* hexagonal HfN in P6_3/mmc, #194: DFT-PBEsol smallest principal value of the phonon-limited resistivity tensor at 300 K 17.84 μΩ-cm, maximum-to-minimum directional resistivity ratio 3.33, phonon-limited electrical resistivity at 77 K from the Ziman formula 4.06 μΩ-cm, phonon-limited temperature coefficient of resistivity α (300 K) 0.424 % per K, Drude relaxation time at 300 K 6.0 fs, PBEsol plasma energy 4.95 eV [expt.: HfN (Fm-3m): plasma energy = 8.09 eV (film, 295 K, Drude-Lorentz fit to published optical spectra)]
* inverse Heusler Fe2CoAl: DFT-PBEsol smallest principal value of the phonon-limited resistivity tensor at 300 K 12.35 μΩ-cm, average phonon-limited current spin polarization 64 %, magnitude of the average transport spin polarization (electron–phonon scattering only) 64 %, maximum spin polarization of the phonon-limited current over all directions 64 %
* L12 Ni3Pd: DFT-PBEsol smallest principal value of the phonon-limited resistivity tensor at 300 K 2.13 μΩ-cm, average phonon-limited current spin polarization 75 %, magnitude of the average transport spin polarization (electron–phonon scattering only) 75 %, maximum spin polarization of the phonon-limited current over all directions 75 %
* hexagonal Sr9O7 in P-6m2, #187, spin-orbit: if heavy: DFT-r2SCAN smallest principal value of the phonon-limited resistivity tensor at 300 K 45.47 μΩ-cm, maximum-to-minimum directional resistivity ratio 51.38, ρph(77 K) from Ziman's formula (r2SCAN, with any SOC correction) 10.02 μΩ-cm, phonon-limited TCR at 300 K (r2SCAN, including any SOC correction) 0.375 % per K, r2SCAN Drude scattering time τ of electrons at 300 K, including any SOC correction 31.6 fs, Drude plasma frequency from r2SCAN, SOC-corrected where applicable 1.51 eV